Computed values

HfGeSi₄C₆ [P3m1], 1 + 1 superlattice / GFN1-xTB (tight binding) / effective mass of electrons 3.85 m_e
CsSnClIBr [Pmmm], 2 + 2 superlattice / DFT-PBEsol / effective mass of electrons 0.90 m_e
CsRbSnCl₆ [R-3m], 2 + 2 superlattice / DFT-PBEsol / ρ 3.420 g/cm³ / mean nearest-neighbor separation 2.706 angstrom / a-axis length 7.231 angstrom / lattice parameter c 35.37 angstrom / average distance between Rb and its 12 nearest neighbours 3.607 angstrom / average distance between Cs and its 12 nearest neighbours 3.623 angstrom
ordered W₀.₅Mo₀.₅Co₃ [P-6m2] / MACE-MPA-0 (machine-learned potential) / average volume per atom 11.6 Å³ per atom
ordered W₀.₅Mo₀.₅Se₂ [P-6m2] / DFT-PBE (remark: doubtful: it includes the strain energy of another functional's geometry) / formation energy from the elements -0.60 eV per atom
Cd₂AsI, nanosheet / PBE+D3(BJ) / a-axis length 4.505 angstrom / mean nearest-neighbor separation 2.692 angstrom / geometric thickness (center to center of the outermost atoms) 4.126 angstrom
ordered InSe₀.₅S₀.₅, nanosheet, two layers, turned 180°, S over In / r2SCAN+D3(BJ) (remark: doubtful) / VBM depth below vacuum 5.98 eV
Pt₂NiPdSi₄ [Pm], 1 + 1 superlattice / DFT-PBE / formation energy from the elements -0.58 eV per atom
PtSe₂ (platinum(IV) selenide), nanosheet, two layers, turned 180°, Se over a deeper Se / r2SCAN+rVV10 / calculated lowest direct bandgap 1.222 eV
ZrS₂ (zirconium(IV) sulfide), nanosheet, two layers, parallel, S over a deeper S / DFT (LDA) / binding energy per unit area between the two layers 0.296 J/m^2
BaLaSi₄ [P6/mmm] / PET-OMAD-S (machine-learned potential) / Hill-averaged shear modulus GH 29.13 GPa / Young's modulus (Voigt–Reuss–Hill average) 75.37 GPa / elastic stiffness coefficient c11 90.15 GPa / elastic stiffness coefficient c12 59.48 GPa / elastic stiffness coefficient c13 37.08 GPa / elastic stiffness coefficient c33 101.7 GPa
Cu₂MnSnSe₂S₂ [P-42₁m], 2 + 2 superlattice / RPBE / N(E) within ~0.4 eV of EF 0.193 states/eV per atom / spin polarisation near the Fermi level 11.18 % / highest spin magnetic moment among all atomic sites 4.052 μ_B
ordered PdSi₀.₅Ge₀.₅ [Pmc2₁], 3 + 3 superlattice / DFT-PBEsol / average volume per atom 15.2 Å³ per atom
ordered Ta₀.₅Nb₀.₅As₀.₅P₀.₅ [Pm], 2 + 2 superlattice / DFT-PBE / average distance between Nb and its 6 nearest neighbours 2.588 angstrom / average distance between Ta and its 6 nearest neighbours 2.588 angstrom
C, sheet / DFT (LDA) (remark: doubtful) / workfunction 4.48 eV
Hf₂CN [P4/nmm], 4 + 4 superlattice / DFT-PBE / ρ 13.12 g/cm³ / mean nearest-neighbor separation 2.266 angstrom / a-axis length 3.245 angstrom / lattice parameter c 18.42 angstrom / average distance between N and its 6 nearest neighbours 2.297 angstrom / average distance between C and its 6 nearest neighbours 2.298 angstrom
HgZnSiSe₄ [I-4] / PBE+D3(BJ)+U / effective mass of electrons 0.14 m_e
ferroselite (iron diselenide) / DFT-PBEsol / ρ 7.435 g/cm³ / mean nearest-neighbor separation 2.330 angstrom / a-axis length 4.726 angstrom / b-axis lattice constant 5.694 angstrom / lattice parameter c 3.549 angstrom / average distance between Se and its 4 nearest neighbours 2.395 angstrom; vs experimental value: density = 7.134 g/cm³ (300 K), a = 4.788, b = 5.778, c = 3.582 Å (198 K, diffraction, on the paper's own axes)
CoPtGeSi [P4mm] / DFT-PBE / average volume per atom 14.0 Å³ per atom
LaCeCu₂Sn₂ [P-3m1], 1 + 1 superlattice / DFT-PBEsol / net spin moment 0.14 μB per atom
ordered ZnS₀.₅Te₀.₂₅Se₀.₂₅ [P-4m2], 1 + 1 superlattice / Stillinger-Weber (force field) / average volume per atom 23.0 Å³ per atom
ThAu [Cmcm] / DFT-r2SCAN / N(E) within ~0.4 eV of EF 0.901 states/eV per atom
ordered BaTe₀.₅Se₀.₅ [P4/nmm], 2 + 2 superlattice / DFT-PBE (remark: doubtful) / effective mass of electrons 0.32 m_e
NiPt₂ [Fm-3m] / MACE-MPA-0 (machine-learned potential) / formation energy from the elements 0.22 eV per atom
PdCo₄ [C2/m] / MACE-MPA-0 (machine-learned potential) / average volume per atom 12.0 Å³ per atom
MgSiS3, sheet / DFT (LDA) (remark: doubtful) / workfunction 5.21 eV
ordered Al₀.₅In₀.₅BSb₂ [P-4m2], 2 + 2 superlattice / DFT-PBE / N(E) within ~0.4 eV of EF 0.132 states/eV per atom
YInCl2, sheet, two layers, turned 180°, Cl over In / DFT (LDA) / N(E) within ~0.2 eV of EF 0.992 states/eV per atom / binding energy per unit area between the two layers 0.196 J/m^2
SnPbGeSi [P-4m2], 4 + 4 superlattice / SevenNet-0 (machine-learned potential) / average volume per atom 30.6 Å³ per atom
ordered Li₃OBr₀.₅Cl₀.₅ [P4/mmm], 1 + 1 superlattice / DFT-PBEsol / average ε∞ 3.471 / n∞ (orientational average) 1.863 / birefringence (ne − no) -0.004
ordered Mg₀.₂₅Cd₀.₇₅Se₀.₅S₀.₅ [Cmm2], 1 + 1 superlattice / DFT-PBE / ρ 4.468 g/cm³ / mean nearest-neighbor separation 2.548 angstrom / a-axis length 8.490 angstrom / b-axis lattice constant 8.505 angstrom / lattice parameter c 6.007 angstrom / average distance between S and its 4 nearest neighbours 2.560 angstrom
Ni2SnBi [P-6m2], 1 + 1 superlattice / DFT-PBEsol / speed of sound (shear waves, polycrystal) 2.216 km s⁻¹ / ΘD (elastic) 283.0 K